Ba₂AuTl (Fm-3m, no. 225) by PBEsol with the coupling to phonons → Sommerfeld coefficient γ 10.88 mJ/(mol K²)
ZrTiO4 (P2/c) by r2SCAN meta-GGA → bulk modulus 202 GPa; vs experimental value: ZrTiO4 (columbite-type (alpha-PbO2), disordered cations, Pbcn): bulk modulus 144 GPa (ceramic, 300 K, high-pressure x-ray diffraction)
Cs₂LiAsO₄ (Cmc2₁, no. 36) by r2SCAN meta-GGA → energy of formation -1.94 eV/atom
AlI₅ (P6₃/mcm, no. 193) by rev-vdW-DF2 → energy of formation -0.26 eV/atom